Computed values

- intermetallic Ti₅In (P6̄2m), +1% equibiaxial strain in (0001), other strain components zero: SevenNet-l3i5 (machine-learned potential) (remark: without LO-TO splitting) highest Γ-point phonon frequency 186 cm^-1
- intermetallic MnFeZn₄ (P4/mmm), under uniaxial strain of +1.6% in the [100] direction: r²SCAN (remark: without LO-TO splitting) highest Γ-point phonon frequency 236 cm^-1
- K2AgI2Br (Immm): PET-OMat-S (machine-learned potential) (remark: without LO-TO splitting) highest Γ-point phonon frequency 125 cm^-1
- intermetallic FeCoNi₂ (P4/mmm), (001) biaxial strain, ε = -1%: MEAM (force field) (remark: without LO-TO splitting) highest Γ-point phonon frequency 310 cm^-1
- Sn7C (P-43m): GFN1-xTB (tight binding) (remark: without LO-TO splitting) highest Γ-point phonon frequency 484 cm^-1
- hafnium tantalum tungsten oxide (HfTa₂WO₁₀) (P4), lattice parameters set to HfV₂WO₁₀ values: PET-OMat-S (machine-learned potential) (remark: without LO-TO splitting) highest Γ-point phonon frequency 998 cm^-1
- K2NaTa3O9 (P-3m1): GGA-PBEsol (remark: without LO-TO splitting) highest Γ-point phonon frequency 913 cm^-1
- In₂Ga₃N₂As₃ (Imm2): MACE-MPA-0 (machine-learned potential) (remark: doubtful: it relaxed to a cell whose proportions differ from the given one's by over 8%; without LO-TO splitting) highest Γ-point phonon frequency 411 cm^-1
- Sr₃SeTe₂ (P3̄m1): PET-OMAD-S (machine-learned potential) (remark: without LO-TO splitting) highest Γ-point phonon frequency 164 cm^-1
- intermetallic HfCu₄Zn (F4̄3m): GGA-PBEsol (remark: without LO-TO splitting) highest Γ-point phonon frequency 362 cm^-1
- Ta7Cr (Cmmm): r²SCAN (remark: without LO-TO splitting) highest Γ-point phonon frequency 216 cm^-1
- strontium aluminum carbide (SrAl₂C₂) (P3̄m1), (0001) biaxial strain, ε = -0.5%: r²SCAN (remark: without LO-TO splitting) highest Γ-point phonon frequency 582 cm^-1
- Ga₄BAs₅ (I4̄m2), under uniaxial strain of -1% in the [100] direction: GFN1-xTB (tight binding) (remark: without LO-TO splitting) highest Γ-point phonon frequency 514 cm^-1
- hcp Ag (P63/mmc), +6.75% shear strain between [0001] and [11-20]: EAM (force field) (remark: without LO-TO splitting) highest Γ-point phonon frequency 177 cm^-1
- H₂HgNCl (Pmma), under uniaxial strain of +0.5% in the [010] direction: r²SCAN+D3(BJ) (remark: without LO-TO splitting) highest Γ-point phonon frequency 3366 cm^-1
- RbMg4SbBi2 (P4/mmm): r²SCAN+D3(BJ)-ATM (remark: without LO-TO splitting) highest Γ-point phonon frequency 272 cm^-1
- beryllium cadmium zinc sulfide (BeCdZn₂S₄) (I4̄2m): GGA-PBEsol (remark: without LO-TO splitting) highest Γ-point phonon frequency 540 cm^-1
- InGa₃As₃P (Pm): r²SCAN (remark: without LO-TO splitting) highest Γ-point phonon frequency 359 cm^-1
- strontium titanium niobium oxide (Sr₂TiNbO₆) (I4/m): PET-OMAD-S (machine-learned potential) (remark: without LO-TO splitting) highest Γ-point phonon frequency 795 cm^-1
- Ba2Ag2SeTeBr2 (P4mm): PET-MAD-S 1.6+D3(BJ) (machine-learned potential) (remark: without LO-TO splitting) highest Γ-point phonon frequency 159 cm^-1
- K2Ti2O5 (C2/m): r²SCAN (remark: without LO-TO splitting) highest Γ-point phonon frequency 908 cm^-1
- SO₂ (P1), pressurized to 1 GPa: PET-MAD-S 1.6+D3(BJ) (machine-learned potential) (remark: without LO-TO splitting) highest Γ-point phonon frequency 1305 cm^-1; vs expt.: SO2 (Aea2) at ambient pressure: highest zone-centre phonon 1322 cm⁻¹ (infrared absorption)
- intermetallic Ni₂AuIn (P4/mmm): HSE06 (remark: without LO-TO splitting) highest Γ-point phonon frequency 219 cm^-1
- L21 ScPd₂In: r²SCAN (remark: without LO-TO splitting) highest Γ-point phonon frequency 211 cm^-1
- CdSnP₂ chalcopyrite, shear strain of +1.5% between the [110] and [001] directions: r²SCAN (remark: without LO-TO splitting) highest Γ-point phonon frequency 345 cm^-1
- TiMoS₃Te (P3m1): r²SCAN+rVV10 (remark: without LO-TO splitting) highest Γ-point phonon frequency 402 cm^-1
- calcium tin arsenide (CaSn₂As) (P4/mmm), lattice parameters set to CaSn₂Sb values: SOGGA (remark: without LO-TO splitting) highest Γ-point phonon frequency 176 cm^-1
- ordered Mg₀.₈Cd₀.₂S (R3m): PET-MAD-S 1.6 (machine-learned potential) (remark: without LO-TO splitting) highest Γ-point phonon frequency 413 cm^-1
- Lu₂SSeH₂ (P3̄m1): GGA-PBEsol (remark: without LO-TO splitting) highest Γ-point phonon frequency 1234 cm^-1
- intermetallic ZrCoNi₄ (F4̄3m), pressurized to 2.5 GPa: EAM (force field) (remark: without LO-TO splitting) highest Γ-point phonon frequency 453 cm^-1
- Sn6SiC (P3m1), +1.5% biaxial strain in the (0001) plane: LDA (remark: without LO-TO splitting) highest Γ-point phonon frequency 545 cm^-1
- Heusler Co₂MnGa (Fm3̄m), (111) biaxial strain, ε = +1%: HSE06 (remark: doubtful; without LO-TO splitting) highest Γ-point phonon frequency 253 cm^-1; vs expt.: Co2MnGa (Fm-3m): highest zone-centre phonon 260 cm⁻¹ (film, room-temperature infrared reflectance and transmittance)